DFT results

Calculations on AlInGa4As6 (C222) with DFT-PBE yield a formation energy of -0.35 eV per atom. Calculations on MoHfCN (No. 156) with DFT-PBE (remark: doubtful: it includes the strain energy of another functional's geometry) yield a formation energy of -0.62 eV per atom. Calculations on Sn2GeN4 (P21/m) with PET-MAD-S 1.6+D3(BJ) (machine-learned potential) yield a formation energy of 0.06 eV per atom. With DFT (LDA), we obtain for a 2D sheet of ReMnS4 (No. 2) (1L) a formation energy of -0.77 eV per atom. With DFT-PBEsol, we obtain for Ag2Au3 (No. 71) a formation energy of -0.04 eV per atom. Calculations on a 2D sheet of HfSe2 (No. 194) (1L) with PBE+D3(BJ) yield a formation energy of -1.06 eV per atom. Calculations on Ta2AsP (No. 44) with DFT-r2SCAN (remark: doubtful: it includes the strain energy of another functional's geometry) yield a formation energy of -0.81 eV per atom. With vdW-DF-cx, we obtain for In2AlSc3N6 (No. 8) (remark: doubtful: it includes the strain energy of another functional's geometry) a formation energy of -1.39 eV per atom. Calculations on NbS2Cl2 (No. 12) with rev-vdW-DF2 yield a formation energy of -1.24 eV per atom. With DFT (LDA), we obtain for Ni3RuCoSi10 (No. 44) a formation energy of -0.50 eV per atom. Calculations on ZnMgGe2O6 (No. 15) with DFT-PBE yield a formation energy of -1.85 eV per atom. With r2SCAN+D3(BJ), we obtain for 2H epsilon-GaSe (remark: doubtful: it includes the strain energy of another functional's geometry) a formation energy of -0.68 eV per atom. Experimentally, it has a formation enthalpy of -159 kJ/mol, or -0.824 eV/atom (298 K).